Simulation summary

HSE06+D3 gives RbCa2InCl6 (P21/m) a calculated smallest direct band-gap energy E_g,dir of 4.92 eV, a crystal density of 2.95 g/cc and a formation energy with respect to competing phases of 9 meV atom⁻¹.

HSE predicts that GaOF (Pmn21) has a calculated smallest direct band-gap energy E_g,dir of 4.22 eV.

HSE gives K2B4O7 (P-1) a calculated smallest direct band-gap energy E_g,dir of 6.42 eV.

HSE predicts that SrTiN2 (P4/nmm) has a calculated smallest direct band-gap energy E_g,dir of 1.96 eV. When it is measured, the band gap is 1.63 eV (polycrystal, optical absorption edge).

HSE predicts that LiCaN (Pnma) has a calculated smallest direct band-gap energy E_g,dir of 2.43 eV.

HSE predicts that BaHgGe2Se6 (P1) has a calculated smallest direct band-gap energy E_g,dir of 2.42 eV.

HSE predicts that CuBr (Fm-3m) has a calculated smallest direct band-gap energy E_g,dir of 3.69 eV and a crystal density of 6.02 g/cc. Measurements on CuBr (F-43m) find a band gap of 2.94 eV (298 K) and a density of 5.05 g/cm³.

r2SCAN+rVV10 gives Na2SiO3 (Cmc21) a calculated smallest direct band-gap energy E_g,dir of 4.91 eV.

HSE gives HfSeS2 (P21/m) a calculated smallest direct band-gap energy E_g,dir of 1.33 eV.

HSE gives CaB2O4 (Pbcn) a calculated smallest direct band-gap energy E_g,dir of 7.38 eV.

r2SCAN+D4 predicts that ScCO3(OH) (C2/m) has a calculated smallest direct band-gap energy E_g,dir of 2.22 eV.

HSE predicts that beta-PbTeO3 has a calculated smallest direct band-gap energy E_g,dir of 4.13 eV.

HSE predicts that TeS7 (Cm) has a calculated smallest direct band-gap energy E_g,dir of 3.00 eV.

HSE predicts that In5Cr3O12 (I213) has a calculated smallest direct band-gap energy E_g,dir of 2.92 eV and a crystal density of 6.51 g/cc.

HSE predicts that RbPbF3 (R3c) has a calculated smallest direct band-gap energy E_g,dir of 5.65 eV.

HSE gives NaMgSbO4 (Imma) a calculated smallest direct band-gap energy E_g,dir of 4.04 eV.

HSE predicts that RaGe2Br6 (R32) has a calculated smallest direct band-gap energy E_g,dir of 1.37 eV.

r²SCAN gives CsVWO6 (P1) a calculated smallest direct band-gap energy E_g,dir of 2.64 eV.

HSE gives TeO2 (Fdd2) a calculated smallest direct band-gap energy E_g,dir of 5.18 eV. In experiments on TeO2 (alpha-TeO2 (paratellurite), P41212), the smallest direct gap is 3.79 eV (powder, diffuse reflectance spectroscopy).

HSE gives LiBa2CuH6 (P4/mmm) a calculated smallest direct band-gap energy E_g,dir of 1.91 eV, a crystal density of 4.69 g/cc and a formation energy with respect to competing phases of 21 meV atom⁻¹.

HSE gives Li2SnTeO6 (R3) a calculated smallest direct band-gap energy E_g,dir of 3.92 eV, a crystal density of 5.76 g/cc and a formation energy with respect to competing phases of 24 meV atom⁻¹. In experiments on Li2SnTeO6 (Pnn2), the band gap is 4.0 eV.

HSE gives Ag2TeBr6 (R-3) a calculated smallest direct band-gap energy E_g,dir of 2.93 eV.

HSE predicts that NaZnScTe3 (Cmcm) has a calculated smallest direct band-gap energy E_g,dir of 1.69 eV.

HSE predicts that W2MoTe2Se4 (Amm2) has a calculated smallest direct band-gap energy E_g,dir of 1.80 eV.

r2SCAN+rVV10 predicts that CsBi2ClF6 (Amm2) has a calculated smallest direct band-gap energy E_g,dir of 5.06 eV.

r²SCAN predicts that Ra2PdH4 (P-3m1) has a calculated smallest direct band-gap energy E_g,dir of 0.19 eV.

HSE predicts that ZnAl2S4 (I-4) has a calculated smallest direct band-gap energy E_g,dir of 4.34 eV.

HSE predicts that TlMg2SbTe4 (R-3m) has a calculated smallest direct band-gap energy E_g,dir of 0.52 eV and a calculated E_gap with SO coupling of 0.15 eV.

HSE gives Na4Cu2OTe2 (I4/mmm) a calculated smallest direct band-gap energy E_g,dir of 0.70 eV.

HSE06+D3 gives GaSeBr (Pmn21) a calculated smallest direct band-gap energy E_g,dir of 3.32 eV, a crystal density of 4.74 g/cc and a formation energy with respect to competing phases of -32 meV atom⁻¹. When GaSeBr (phase not stated) is measured, the density is 3.96 g/cm³.

HSE gives CaThNb2O8 (C2) a calculated smallest direct band-gap energy E_g,dir of 5.49 eV.

HSE predicts that KAsH2 (P21/m) has a calculated smallest direct band-gap energy E_g,dir of 2.74 eV.